First-principles data

Boltzmann equation in the hybrid HSE06 run on magnesium aluminum oxide spinel, temperature: 300 finished: HSE06-BTE ⟨κl⟩ at 300 K = 36.10 W/(m·K), κL along the lowest-κ direction at 300 K (HSE06, BTE) = 36.10 W/(m·K), ratio of κL along the most conductive direction to that along the least conductive at 300 K (Boltzmann transport, HSE06) = 1.00, HSE06-BTE average phonon linewidth normalized by frequency at 300 K = 0.79 %, proportion of lattice thermal conductivity due to interband phonon tunnelling at 300 K (Boltzmann transport, HSE06) = 3.47 % [experiment: thermal conductivity 15 W/(m K) (ceramic)]
Boltzmann equation in the hybrid HSE06 run on monoclinic Sr2CuAs2O8 (space group C2/m, no. 12), temperature: 300 (remark: without scattering by spins) finished: HSE06-BTE ⟨κl⟩ at 300 K = 7.69 W/(m·K), κL along the lowest-κ direction at 300 K (HSE06, BTE) = 5.66 W/(m·K), ratio of κL along the most conductive direction to that along the least conductive at 300 K (Boltzmann transport, HSE06) = 1.58
Boltzmann equation in the hybrid HSE06 run on NaAsTeO6 (space group P-31c), temperature: 300 finished: HSE06-BTE ⟨κl⟩ at 300 K = 13.53 W/(m·K), κL along the lowest-κ direction at 300 K (HSE06, BTE) = 1.28 W/(m·K), ratio of κL along the most conductive direction to that along the least conductive at 300 K (Boltzmann transport, HSE06) = 15.38, HSE06-BTE average phonon linewidth normalized by frequency at 300 K = 1.58 %, proportion of lattice thermal conductivity due to interband phonon tunnelling at 300 K (Boltzmann transport, HSE06) = 1.82 %
Boltzmann equation in the hybrid HSE06 run on Mg4Te3Se (space group P-4m2), temperature: 300 finished: HSE06-BTE ⟨κl⟩ at 300 K = 11.30 W/(m·K), κL along the lowest-κ direction at 300 K (HSE06, BTE) = 9.97 W/(m·K), ratio of κL along the most conductive direction to that along the least conductive at 300 K (Boltzmann transport, HSE06) = 1.20, HSE06-BTE average phonon linewidth normalized by frequency at 300 K = 0.78 %, proportion of lattice thermal conductivity due to interband phonon tunnelling at 300 K (Boltzmann transport, HSE06) = 0.58 %
Boltzmann equation in the hybrid HSE06 run on tetragonal BeHgSn2As4 (space group I-42m, no. 121), temperature: 300 (remark: k-mesh untested) finished: HSE06-BTE ⟨κl⟩ at 300 K = 7.17 W/(m·K), κL along the lowest-κ direction at 300 K (HSE06, BTE) = 5.42 W/(m·K), ratio of κL along the most conductive direction to that along the least conductive at 300 K (Boltzmann transport, HSE06) = 1.49
Boltzmann equation in the hybrid HSE06 run on monoclinic Ca2Sn3O8 (space group C2/m, no. 12), temperature: 300 finished: HSE06-BTE ⟨κl⟩ at 300 K = 10.24 W/(m·K), κL along the lowest-κ direction at 300 K (HSE06, BTE) = 6.93 W/(m·K), ratio of κL along the most conductive direction to that along the least conductive at 300 K (Boltzmann transport, HSE06) = 1.82, HSE06-BTE average phonon linewidth normalized by frequency at 300 K = 1.33 %, proportion of lattice thermal conductivity due to interband phonon tunnelling at 300 K (Boltzmann transport, HSE06) = 2.73 %
Boltzmann equation in the hybrid HSE06 run on orthorhombic zinc monoarsenide (ZnAs) (space group Pbca, no. 61), temperature: 300 finished: HSE06-BTE ⟨κl⟩ at 300 K = 3.12 W/(m·K), κL along the lowest-κ direction at 300 K (HSE06, BTE) = 2.72 W/(m·K), ratio of κL along the most conductive direction to that along the least conductive at 300 K (Boltzmann transport, HSE06) = 1.24, HSE06-BTE average phonon linewidth normalized by frequency at 300 K = 3.67 %, proportion of lattice thermal conductivity due to interband phonon tunnelling at 300 K (Boltzmann transport, HSE06) = 6.59 % [experiment: thermal conductivity 2 W/(m K) (295 K, total conductivity measured at 2-400 K)]
Boltzmann equation in the hybrid HSE06 run on tetragonal ZnBeSi2N4 (space group I-4, no. 82), temperature: 300, grain: 1 finished: HSE06-BTE ⟨κl⟩ at 300 K = 53.69 W/(m·K), κL along the lowest-κ direction at 300 K (HSE06, BTE) = 49.44 W/(m·K), ratio of κL along the most conductive direction to that along the least conductive at 300 K (Boltzmann transport, HSE06) = 1.26, HSE06-BTE average phonon linewidth normalized by frequency at 300 K = 0.35 %, proportion of lattice thermal conductivity due to interband phonon tunnelling at 300 K (Boltzmann transport, HSE06) = 0.22 %, orientationally averaged lattice thermal conductivity κ_lat with grain-boundary scattering (d = 1 nm, T = 300 K, HSE06-BTE) = 1.50 W/(m·K)